| formula | space group | observed | method | spin moment of U [μB] |
|---|---|---|---|---|
| URu2Si2 | I4/mmm | ordered moment 0.03 μB (CeCu2Si2 type, for U) | DFT (PBEsol) | 1.58 |
| tetragonal triuranium silicide | - | - | B3LYP | 1.63 |
| rock-salt uranium nitride | - | ordered moment 0.75 μB (rocksalt, for U, neutron diffraction) | revPBE+D3 | 0.98 |
| UB2 | P6/mmm | - | r2SCAN+D3 | 0.98 |
| L12 uranium trialuminide | - | - | PBE0 | 2.42 |
| alpha-uranium disilicide | - | - | SCAN | 2.01 |
| uranium tetraboride | P4/mbm | - | DFT-LDA | 0.00 |
| uranium diarsenide | P4/nmm | ordered moment 1.6 μB (tetragonal, for U, neutron diffraction) | vdW-DF2 | 2.02 |